DFT results

MgRuIrSn in F-43m, no. 216 | hybrid DFT (HSE06) | bulk modulus: 193 GPa
Hf2W3VC6 in P3m1 | PET-OMAD-S (machine-learned potential) | G_H: 149.9 GPa | E_VRH: 383.4 GPa | c11: 461.5 GPa | c12: 144.7 GPa | c13: 239.0 GPa | c33: 439.1 GPa
Cs2CdS2 in Ibam, no. 72, -1.6% biaxial strain in the (010) plane | DFT (r2SCAN) | calculated band gap: 2.89 eV
PtAl3 in R-3m | HSE12s | calculated band gap: 0.00 eV
ZrTaN in P4/nmm, no. 129 | optB86b-vdW | density of electronic states g(E) within roughly 0.4 eV on either side of the Fermi level: 0.448 states/eV per atom
NbNi3 in Pmmn, -1% uniaxial strain along [010] | DFT (PBEsol) | atomic volume: 11.8 Å3/atom; vs measured: unstrained NbNi3 (Pmmn): volume = 12.32 Å³/atom (diffraction)
SrK2SiS3Se in P1 | rev-vdW-DF2 (remark: doubtful: it includes the strain energy of another functional's geometry) | heat of formation: -1.39 eV atom⁻¹
Sn2Se3 in C2/m, no. 12 | r²SCAN+D3(BJ) | atomic volume: 26.0 Å3/atom
RuAl5 in I4/mcm | DFT (PBEsol) | density of electronic states g(E) within roughly 0.4 eV on either side of the Fermi level: 0.453 states/eV per atom
NiAl4Ga in P4/mmm | DFT (LDA) | lowest zone-center optical phonon frequency (negative if imaginary): 148.0 cm⁻¹
Rh2NiAl in P4/mmm, no. 123 | MACE-MPA-0 (machine-learned potential) | G_H: 78.93 GPa | E_VRH: 209.6 GPa | c11: 336.9 GPa | c12: 86.88 GPa | c13: 177.7 GPa | c33: 267.2 GPa
CoPt3 in Pm-3m, no. 221 | GAM | calculated band gap: 0.00 eV